Q: What does PBE+D3(BJ) give for Al2PCl2Br in P2/m, no. 10 (shear strain of +4.5% between the [001] and [010] directions) (remark: doubtful: the cell may not be fully relaxed)?
A: The lowest zone-center optical phonon frequency (negative if imaginary) is 16.85 cm⁻¹.

Task: estimate the DFT-HSE06 result for chalcopyrite GaAgS2 in I-42d, no. 122 (external pressure of 4 GPa).
Answer: calculated band gap 2.4 eV
Experiment gives GaAgS2 (chalcopyrite, I-42d) at ambient pressure a band gap of 2.73 eV (300 K).

Q: What does MACE-MPA-0 (machine-learned potential) give for ZnAu2PbSn2 in R3m?
A: The B_0 is 50 GPa.

Q: What does CHGNet 0.3.0 (machine-learned potential) give for dolomite-type CaB2SnO6 (biaxially strained by -1.5% in the (10-10) plane)?
A: The mean atomic volume is 11 A^3/atom.
In the lab, unstrained CaB2SnO6 (R-3) shows a volume of 10.96 Å³/atom (diffraction).

Task: estimate the DFT-r2SCAN result for Si7C in P-43m, no. 215.
Answer: density of states N(E) averaged over approximately E_F ± 0.2 eV 0.035 states/eV per atom, Hill-averaged shear modulus G_H 82.81 GPa, E_Hill 199.8 GPa, C11 198.4 GPa, C12 70.94 GPa and C44 98.65 GPa

Task: estimate the PET-MAD-S 1.6 (machine-learned potential) result for beta-Sn3N4 in P63/m (+3% biaxial strain in the (0001) plane).
Answer: mean atomic volume 18 A^3/atom

Task: estimate the SevenNet-l3i5 (machine-learned potential) result for ScAl3O6 in Pm.
Answer: mean atomic volume 15 A^3/atom

Q: What does DFT-r2SCAN give for NiCoGeSi in P2_1/m, no. 11 (remark: doubtful: it includes the strain energy of another functional's geometry)?
A: The E_form is -0.3 eV per atom.